Simulation summary

rocksalt YN by hybrid DFT (HSE06) => cell length a 4.882 angstrom [experiment: a = 4.894 Å (powder)]
AlB2-type ScB₂ by DFT (r2SCAN) => cell length a 3.143 angstrom, unit-cell edge length c 3.524 angstrom [experiment: a = 3.142, c = 3.508 Å (single crystal, 213 K, single-crystal X-ray diffraction)]
Fe2P-type Pt₂Ge by vdW-DF3-opt2 => mean atomic volume 15.6 Å3/atom
Rb₃Nb₂AsSe₁₁ (Cc, monoclinic) by AM05 => calculated bandgap energy 1.15 eV
BaMn₂As₂ (I4/mmm, tetragonal) by revPBE => longitudinal wave velocity vl 3.76 km s⁻¹, shear sound velocity 2.19 km s⁻¹, θD 251 K [experiment: Debye temperature 246 K (tetragonal ThCr2Si2-type, calorimetric, low-temperature heat capacity)]
CsSnI₃ (Pnma, orthorhombic) by DFT (r2SCAN) (remark: it relaxed far from the starting structure) => cell length a 8.873 angstrom, unit-cell edge length c 8.580 angstrom [experiment: a = 10.35, b = 4.763, c = 17.684 Å (300 K, diffraction, on the paper's own axes)]
hcp Ru (P6₃/mmc, hexagonal) by PBEsol, Reuss's bound at 300 K, on the crystal relaxed again in that => bulk modulus 337 GPa [experiment: bulk modulus 320.8 GPa (300 K)]
BiTeI (P3m1, trigonal) by r2SCAN+rVV10 => ΔEf -0.41 eV atom⁻¹ [experiment: formation enthalpy -82.58 kJ/mol (298 K, EMF data of Aliev and Babanly 2008)]
half-Heusler LuPtBi by OFR2 => longitudinal wave velocity vl 3.51 km s⁻¹, shear sound velocity 1.84 km s⁻¹, θD 213 K [experiment: Debye temperature 190 K (cubic half-Heusler, calorimetric, specific heat)]
Na₂In₂GeS₆ (Cc, monoclinic) by r2SCAN0 => ΔEf -0.98 eV atom⁻¹
V₅Ge₃ (I4/mcm, tetragonal) by PBE0 => spin moment per V atom 1.87 μB
perovskite YTiO3 (Pnma) by r2SCAN+D3 => single-crystal elastic constant C33 300 GPa, single-crystal elastic constant C44 77.6 GPa, single-crystal elastic constant C66 102 GPa
orthorhombic Al₂W₃O₁₂ by PBE+U (remark: without LO-TO splitting) => top zone-centre optical mode 1020 cm^-1
double perovskite Cs₂TlAgBr₆ by DFT (LDA) => cell length a 10.820 angstrom [experiment: a = 11.08 Å]
K₄Nb₂S₁₁ (Pca2₁, orthorhombic) by r2SCAN+D4 => mean atomic volume 25.8 Å3/atom [experiment: volume 25.87 Å³/atom (293 K, diffraction)]
alpha-VIr by HSE06, corrected for spin-orbit coupling => ΔEf -0.75 eV atom⁻¹